Computed values

- orthorhombic Zr₂Ta₃Os₂Ir₃ [Immm, no. 71]: DFT-PBE volume 17.4 Å³/atom
- YPaPt2 [Pmma]: DFT (r2SCAN) volume 22.2 Å³/atom
- orthorhombic Ba₃Ag₂O₅ [Immm, no. 71]: DFT (r2SCAN) volume 17.6 Å³/atom
- monoclinic CrTiO₄ [P2/c, no. 13]: DFT-PBE volume 10.0 Å³/atom
- orthorhombic TiGe₂O₆ [Pbcn, no. 60]: DFT (r2SCAN) volume 9.5 Å³/atom
- orthorhombic MgVMoO₄ [C222₁, no. 20]: r2SCAN+U volume 11.4 Å³/atom
- beta-GaS [P63/mmc]: r2SCAN+rVV10 volume 21.6 Å³/atom [experimental value: volume = 21.57 Å³/atom (diffraction)]
- θ-CuAl2 [I4/mcm]: DFT-PBE volume 14.9 Å³/atom [experimental value: volume = 14.96 Å³/atom (diffraction)]
- LuNiGa [Pnma]: DFT (r2SCAN) volume 16.8 Å³/atom
- KHgF3 [Pm-3m]: DFT (r2SCAN) volume 18.4 Å³/atom [experimental value: KHgF3 (Cmmm): volume = 17.15 Å³/atom (diffraction)]
- cubic Cs₂AlIO₆ [Fm3̄m, no. 225]: r2SCAN+rVV10 volume 13.2 Å³/atom
- cubic Sr₄Fe₃SnO₁₂ [Im3̄, no. 204]: DFT-PBE volume 12.3 Å³/atom
- Sr2LaTaO6 [I4/m]: DFT (r2SCAN) volume 15.2 Å³/atom
- orthorhombic NaTaO₃ (sodium tantalate) [Cmcm, no. 63]: hybrid DFT (HSE06) volume 11.9 Å³/atom [experimental value: NaTaO3 (Pnma): volume = 11.74 Å³/atom (diffraction)]
- tetragonal CoMnS₂ [P4̄m2, no. 115]: DFT (r2SCAN) volume 19.6 Å³/atom
- tetragonal Cs₂S (cesium sulfide) [P4₂/mnm, no. 136]: DFT-PBE volume 55.9 Å³/atom [experimental value: Cs2S (Pnma): volume = 39.93 Å³/atom (diffraction)]
- monoclinic Ti₃O₄ [P2₁/m, no. 11]: DFT-PBE volume 9.4 Å³/atom
- triclinic Ag₃Au₅S₄ [P1, no. 1]: r2SCAN+rVV10 volume 20.7 Å³/atom
- hexagonal Pb₅V₃O₁₂Cl [P6₃/m, no. 176]: r2SCAN+rVV10 volume 15.9 Å³/atom [experimental value: volume = 16.16 Å³/atom (diffraction)]
- cubic Ni₆MoO₈ [Fm3̄m, no. 225]: r2SCAN+U volume 10.0 Å³/atom
- NaMnAs [P4/nmm]: hybrid DFT (HSE06) volume 21.4 Å³/atom [experimental value: volume = 20.87 Å³/atom (diffraction)]
- monoclinic K₃CoF₆ (potassium hexafluorocobaltate(III)) [P2/m, no. 10]: r2SCAN+U volume 17.2 Å³/atom
- rhombohedral Ni₃HgGeS₂ [R3̄m, no. 166]: DFT (r2SCAN) volume 15.7 Å³/atom
- rhombohedral ZrNbMoB₆ [R3̄m, no. 166]: DFT-PBE volume 9.6 Å³/atom